DFT results

* MnP-type platinum monogermanide: PBE average volume per atom 16.9 Å^3/atom [observed: volume = 16.14 Å³/atom (diffraction)]
* gallium bismuthide (GaBi) in P4/nmm, #129: PBE average volume per atom 27.6 Å^3/atom